Simulation summary

Formula; Symmetry; expt.; Functional; Atomic volume [Å^3/atom]
monoclinic C2H4N2O2; P21/c; volume = 8.97 Å³/atom (100 K, diffraction); HSE06+D3; 8.8